{"compound": "CsNa2Bi", "space_group": "Pmmn, orthorhombic", "system": "-1% [010] uniaxial strain", "method": "MACE-MPA-0 (machine-learned potential)", "remark": "without LO-TO splitting", "ω_max(Γ) [1/cm]": 170}
{"compound": "CdHgSe2", "space_group": "Cm, monoclinic", "method": "LDA", "remark": "doubtful: it includes the strain energy of another functional's geometry", "energy of mixing ΔE_mix (reference states: CdSe and HgSe, both in space group P63mc) [meV/atom]": 2.930}
{"compound": "MgScTiCSn", "space_group": "Pmmm, orthorhombic", "system": "+0.75% [010] uniaxial strain", "method": "r2SCAN+rVV10", "density of electronic states g(E) within roughly 0.2 eV on either side of the Fermi level [states/eV per atom]": 0.548, "E_strained − E_unstrained [meV/atom]": 0.565, "longitudinal stress in uniaxial tension (+) or compression (−) [GPa]": 1.354}
{"compound": "AlB4N5", "space_group": "I-4m2, tetragonal", "system": "-2.25% equibiaxial strain in (001), other strain components zero", "method": "HSE06", "calculated VBM–CBM gap [eV]": 4.55}
{"compound": "Ti4ZnInP2", "space_group": "P-6m2, hexagonal", "method": "SOGGA", "ΔHf [eV per atom]": -0.68}
{"compound": "CdCuO2", "space_group": "I-42d", "method": "r2SCAN+rVV10", "net magnetic moment μ [μ_B/atom]": 0.25}
{"compound": "Zr4CdGa", "space_group": "I422, tetragonal", "system": "-2% [110] uniaxial strain", "method": "r²SCAN", "V/N [Å3/atom]": 21.3}
{"compound": "Hf2Al", "space_group": "P-62m, hexagonal", "system": "keeping the Ti2Al lattice", "method": "HSE06", "remark": "without LO-TO splitting", "ω_max(Γ) [1/cm]": 424}
{"compound": "SrIn5Pd2", "space_group": "Immm, orthorhombic", "method": "HSE06", "V/N [Å3/atom]": 23.7}
{"compound": "Ta4CoSi", "space_group": "I422", "system": "+1.6% uniaxial strain along [110]", "method": "SG4", "V/N [Å3/atom]": 15.6}
{"compound": "Pt2Pd2Mg", "space_group": "Immm", "method": "PBEsol", "remark": "without LO-TO splitting", "ω_max(Γ) [1/cm]": 286}
{"compound": "marcasite-type NiSe2", "method": "WC", "remark": "doubtful: it includes the strain energy of another functional's geometry", "ΔHf [eV per atom]": -0.28, "experiment": "NiSe2 (Pa-3): formation enthalpy -109 kJ/mol (give or take 0.044, at 298 K)"}
{"compound": "Ti4Ru3Ag", "space_group": "Pmmm, orthorhombic", "method": "r²SCAN", "ΔHf [eV per atom]": -0.53}
{"compound": "MgTiRhIn", "space_group": "F-43m, cubic", "system": "keeping the MgTiRhAl lattice", "method": "r²SCAN", "wavenumber of the lowest-lying optical phonon at the Brillouin zone centre (negative if imaginary) [1/cm]": 196.2}
{"compound": "WC-type NbN", "system": "-3% (10-10) biaxial strain", "method": "HSE06", "calculated VBM–CBM gap [eV]": 0.00, "experiment": "unstrained NbN (δ, cubic, Fm-3m): band gap 0 eV (a metal, no gap)"}
{"compound": "In3Ga2N5", "space_group": "R3m, rhombohedral", "method": "r²SCAN", "me* [m_e]": 0.05}
{"compound": "AuSiAs", "space_group": "R3m, rhombohedral", "system": "+1.5% [11-20] uniaxial strain", "method": "PET-OMAD-S (machine-learned potential)", "V/N [Å3/atom]": 22.4}
{"compound": "Mo2C", "space_group": "P-3m1, trigonal", "method": "r²SCAN", "V/N [Å3/atom]": 12.5}
{"compound": "Hf2CSb", "space_group": "P6_3/mmc, hexagonal", "method": "r²SCAN", "ΔHf [eV per atom]": -0.86}
{"compound": "MgCd2ZnSe4", "space_group": "Pm, monoclinic", "system": "external pressure of 2 GPa", "method": "r²SCAN", "a-axis lattice constant [Å]": 6.841, "length of lattice vector b [Å]": 4.159, "c-axis lattice parameter [Å]": 7.233, "ρ [g/cm3]": 5.086, "mean nearest-neighbor separation [Å]": 2.511, "minimum first-shell distance around Mg [Å]": 2.536}
{"compound": "Ti4N5", "space_group": "I4/m", "method": "HSE06", "calculated VBM–CBM gap [eV]": 0.00}
{"compound": "Zr2CuGe", "space_group": "P4/mmm, tetragonal", "method": "PBEsol", "ΔHf [eV per atom]": -0.45}
{"compound": "Ag2In2Se3Te", "space_group": "C2", "method": "PET-OMAD-S+D3(BJ) (machine-learned potential)", "V/N [Å3/atom]": 27.6}
{"compound": "Cs2TeO4", "space_group": "I4/mmm", "method": "MACE-MPA-0 (machine-learned potential)", "ΔHf [eV per atom]": -1.44}